Simulation summary

| formula | symmetry | case | measured | theory | remark | result |
|---|---|---|---|---|---|---|
| monoclinic C2 Ge3 Si3 Sn2 | Cm, #8 | - | - | PBE | without LO-TO splitting | highest phonon wavenumber at q = 0 (without LO–TO splitting) 706 cm^-1 |
| Pt2Se3Te | P3m1 | sheet, 1 layer | - | LDA | doubtful | conduction band minimum below the vacuum level 5.2 eV |
| rock-salt SrO | Fm-3m, #225 | (110) face, 5.4 Å slab | - | PBE | - | VBM depth below vacuum 2.8 eV |
| rhombohedral Al2 Nb1 Ru4 Ti1 | R-3m, #166 | - | - | r²SCAN | doubtful: it includes the strain energy of another functional's geometry | formation energy from the elements -0.8 eV per atom |
| cubic Co1 Ru2 Sn1 | Fm-3m, #225 | - | - | PBEsol | - | magnetic moment per atom 0.7 μB/atom |
| monoclinic Al2 In1 N5 Sc2 | C2/m, #12 | substitutional S on the N site (next to 1 Al, 2 In and 3 Sc), 1 in every 15 substituted | - | PBEsol | - | theoretical widest gap in the density of states around EF 1.719 eV; theoretical HOMO-LUMO gap 0.000 eV |
| trigonal Ge3 Si2 Sn1 | P3m1, #156 | substitutional As on the Ge site (next to 1 Si and 3 Sn), 1 in every 12 substituted | - | PBE | - | substitutional energy 0.1 eV |
| Na3MnCPO7 | P21/m | - | volume = 12.04 Å³/atom (diffraction) | PET-OMat-S (machine-learned potential) | - | volume per atom 12 Å^3/atom |
| monoclinic Ge1 Hf1 Si3 Ti1 | C2, #5 | (100) face, 6.5 Å slab | - | MACE-MPA-0 (machine-learned potential) | - | surface energy σ 1.6 J m⁻² |
| monoclinic Ge3 Se2 Sn1 Te2 | Pm, #6 | - | - | PBE | - | theoretical widest gap in the density of states around EF 0.554 eV; theoretical HOMO-LUMO gap 0.554 eV |
| orthorhombic Mo1 Si6 W2 | C222, #21 | (001) face, 13.2 Å slab | - | LDA | - | work function φ 4.5 eV |
| trigonal Al2 As1 Ga1 P2 | P3m1, #156 | neutral Cu at an interstitial site, 24-atom simulation cell | - | LDA | doubtful | total spin moment ms of the cell 0.000 Bohr magnetons; largest local spin magnetic moment μ_spin 0.000 Bohr magnetons |
| tetragonal Co1 Ni2 Si6 | I4/mmm, #139 | (100) face, 7.6 Å slab | - | r²SCAN | - | electronic DOS in a window of about ±0.2 eV centered on the Fermi energy 0.248 states/eV per atom |
| FeIr3 | Pm-3m | (111) surface, 6.5 Å film | - | PBE | doubtful | electronic DOS in a window of about ±0.2 eV centered on the Fermi energy 1.543 states/eV per atom |
| trigonal Co1 Cu1 Ni1 | P3m1, #156 | (11-20) face, 6.2 Å slab | - | PBEsol | - | electronic DOS in a window of about ±0.2 eV centered on the Fermi energy 1.125 states/eV per atom; spin polarization near EF -71.19 %; largest local spin magnetic moment μ_spin 1.904 Bohr magnetons |
| ScAuGe | P63mc | neutral Sc vacancy, 36-atom cell | - | rSCAN | - | electronic DOS in a window of about ±0.4 eV centered on the Fermi energy 0.227 states/eV per atom |